Simulation summary

rhombohedral CdAt2 [R-3m] was studied in rVV10 (remark: without LO-TO splitting), where its highest-frequency Γ mode without LO–TO splitting equals 125 cm-1.
wurtzite MgTe was studied in DFT (r2SCAN) (remark: without LO-TO splitting), where its highest-frequency Γ mode without LO–TO splitting equals 263 cm-1.
trigonal Ni4In3Sn2Sb [P3m1] was studied in PET-OMat-S (machine-learned potential) (remark: without LO-TO splitting), where its highest-frequency Γ mode without LO–TO splitting equals 216 cm-1.
Within DFT-PBEsol, rhombohedral RbN3 [R-3m] (remark: without LO-TO splitting) is found to have a highest-frequency Γ mode without LO–TO splitting of 2187 cm-1. In experiments on RbN3 (I4/mcm), the highest zone-centre phonon is 2008 cm⁻¹ (infrared).
orthorhombic VMoB [Cmcm] was studied in PET-OMat-S (machine-learned potential) (remark: without LO-TO splitting), where its highest-frequency Γ mode without LO–TO splitting equals 726 cm-1.
hexagonal Cu6ZnGa [P-6m2] was studied in PET-OMAD-S (machine-learned potential) (remark: without LO-TO splitting), where its highest-frequency Γ mode without LO–TO splitting equals 239 cm-1.
tetragonal Nb5WCo4 [P4/mmm] was studied in DFT-PBEsol (remark: without LO-TO splitting), where its highest-frequency Γ mode without LO–TO splitting equals 256 cm-1.
rhombohedral CsBiCl6 [R-3m] was studied in DFT-PBEsol (remark: without LO-TO splitting), where its highest-frequency Γ mode without LO–TO splitting equals 282 cm-1.
HgHO [C2/m] was studied in r²SCAN+D3(BJ) (remark: without LO-TO splitting), where its highest-frequency Γ mode without LO–TO splitting equals 4202 cm-1.
tetragonal VNbO4 [P-4m2] was studied in PET-OMat-S (machine-learned potential) (remark: without LO-TO splitting), where its highest-frequency Γ mode without LO–TO splitting equals 652 cm-1.
Within PET-OMat-S (machine-learned potential), orthorhombic Y2NiPdGa [Imm2] (remark: without LO-TO splitting) is found to have a highest-frequency Γ mode without LO–TO splitting of 206 cm-1.
tetragonal Sn2SeO5 [P-42_1c] (constrained to the Sn2SO5 lattice) was studied in DFT-PBEsol (remark: without LO-TO splitting), where its highest-frequency Γ mode without LO–TO splitting equals 854 cm-1.
orthorhombic Co5Al6 [Immm] was studied in MEAM (force field) (remark: without LO-TO splitting), where its highest-frequency Γ mode without LO–TO splitting equals 610 cm-1.
Within SevenNet-0 (machine-learned potential), Ru3Ni [Imm2] (remark: without LO-TO splitting) is found to have a highest-frequency Γ mode without LO–TO splitting of 268 cm-1.
cubic Au7Pb [Fm-3m] was studied in WC (remark: without LO-TO splitting), where its highest-frequency Γ mode without LO–TO splitting equals 160 cm-1.
Within SevenNet-0 (machine-learned potential), trigonal La2Y3LuO9 [P3m1] (remark: without LO-TO splitting) is found to have a highest-frequency Γ mode without LO–TO splitting of 546 cm-1.
tetragonal CdCoO2 [P4/mmm] was studied in DFT-PBEsol (remark: without LO-TO splitting), where its highest-frequency Γ mode without LO–TO splitting equals 454 cm-1.
Within DFT-PBEsol, rhombohedral Mo15Sn2Se19 [R-3c] (remark: without LO-TO splitting) is found to have a highest-frequency Γ mode without LO–TO splitting of 316 cm-1.
rhombohedral BeZn3S2Se2 [R3m] was studied in DFT-PBEsol (remark: without LO-TO splitting), where its highest-frequency Γ mode without LO–TO splitting equals 582 cm-1.
Within rVV10, trigonal Hf4MoS8Te2 [P3m1] (remark: without LO-TO splitting) is found to have a highest-frequency Γ mode without LO–TO splitting of 323 cm-1.
tetragonal LiFeS2 [I-42d] was studied in PET-OMat-S (machine-learned potential) (remark: without LO-TO splitting), where its highest-frequency Γ mode without LO–TO splitting equals 394 cm-1.
YCo2Al2 [I4/mmm] was studied in DFT-PBEsol (remark: without LO-TO splitting), where its highest-frequency Γ mode without LO–TO splitting equals 352 cm-1.
Within DFT-PBEsol, tetragonal CaLaRh4Ge4 [P4/mmm] (remark: without LO-TO splitting) is found to have a highest-frequency Γ mode without LO–TO splitting of 264 cm-1.
tetragonal MnCoLi2 [P4/mmm] was studied in PET-OMat-S (machine-learned potential) (remark: without LO-TO splitting), where its highest-frequency Γ mode without LO–TO splitting equals 486 cm-1.